Computed values

* GaAl2Bi3 (space group Imm2): DFT (r2SCAN) atomic volume 32.2 Å^3/atom
* zinc-blende CdSe (space group #216): Stillinger-Weber (force field) atomic volume 27.7 Å^3/atom; vs expt.: CdSe (P63mc): volume 28.05 Å³/atom (diffraction)
* Sc3InN4 (space group Pm-3m): LAK atomic volume 12.0 Å^3/atom
* ordered Na0.5Li0.5AlO2 (space group #12): SevenNet-l3i5 (machine-learned potential) atomic volume 9.1 Å^3/atom
* IrPd2NiGe2 (space group P21/m): DFT (r2SCAN) atomic volume 14.6 Å^3/atom
* RuNi3 (space group #59): DFT (PBEsol) atomic volume 11.1 Å^3/atom
* MgZnO2 (space group R3m): DFT (PBE) atomic volume 12.2 Å^3/atom
* Pb2ZrSnO6 (space group #225): SevenNet-l3i5 (machine-learned potential) atomic volume 14.5 Å^3/atom
* 3C-SiC (space group F-43m): WC atomic volume 10.5 Å^3/atom; vs expt.: volume 10.35 Å³/atom (diffraction)
* Au2In4Ag3Sn (space group Amm2): DFT (PBEsol) atomic volume 20.5 Å^3/atom
* FeNi2 (space group #47): MACE-MPA-0 (machine-learned potential) atomic volume 11.3 Å^3/atom
* Sc2Al2SiO8 (space group #8): SevenNet-0 (machine-learned potential) atomic volume 11.2 Å^3/atom
* H4MgCdO4 (space group C2/m): PBE+D3(BJ) atomic volume 9.0 Å^3/atom
* rock-salt PbSe: DFT (PBE) atomic volume 30.1 Å^3/atom; vs expt.: volume 28.45 Å³/atom (120 K, diffraction)
* La2AlPt3 (space group #166): DFT (PBEsol) atomic volume 19.5 Å^3/atom
* Li2CoTiO4 (space group C2/m): CHGNet 0.3.0 (machine-learned potential) atomic volume 9.4 Å^3/atom
* ordered SrZr0.5Ti0.5O3 (space group #87): DFT (PBE) atomic volume 13.2 Å^3/atom
* SbBr3 (space group C2/m): PET-MAD-S 1.6+D3(BJ) (machine-learned potential) atomic volume 33.4 Å^3/atom; vs expt.: SbBr3 (P212121): volume 34.39 Å³/atom (diffraction)
* rutile-type ZrO2 (space group #136): DFT (PBEsol) atomic volume 12.6 Å^3/atom; vs expt.: ZrO2 (P21/c): volume 11.74 Å³/atom (diffraction)
* 2H-AlN: DFT (PBEsol) atomic volume 10.5 Å^3/atom; vs expt.: volume 10.43 Å³/atom (diffraction)
* ordered InGa0.5Al0.5O3 (space group #8): SevenNet-0 (machine-learned potential) atomic volume 11.7 Å^3/atom
* VCrAs2 (space group #26): DFT-LDA atomic volume 13.8 Å^3/atom
* NbAl5 (space group #182): MACE-MPA-0 (machine-learned potential) atomic volume 15.9 Å^3/atom
* CoCu2 (space group #225): MEAM (force field) atomic volume 14.0 Å^3/atom
* ZnAgZr4 (space group #65): DFT (PBE) atomic volume 21.1 Å^3/atom
* Cd2SeSO8 (space group #6): DFT (PBE) atomic volume 13.8 Å^3/atom
* Ta2CN (space group #44): PET-MAD-S 1.6 (machine-learned potential) atomic volume 11.1 Å^3/atom
* normal spinel Zn2SnO4 (space group Fd-3m): MACE-MPA-0 (machine-learned potential) atomic volume 12.0 Å^3/atom
* ordered Hf0.5Zr0.5BrCl3 (space group #1): MACE-MPA-0+D3(BJ) (machine-learned potential) atomic volume 29.1 Å^3/atom
* MnFeNi6 (space group #123): MEAM (force field) atomic volume 11.3 Å^3/atom
* FeNiO2 (space group P4/mmm): DFT (PBE) atomic volume 9.8 Å^3/atom
* Ta2NbGe6 (space group #21): PET-MAD-S 1.6 (machine-learned potential) atomic volume 16.0 Å^3/atom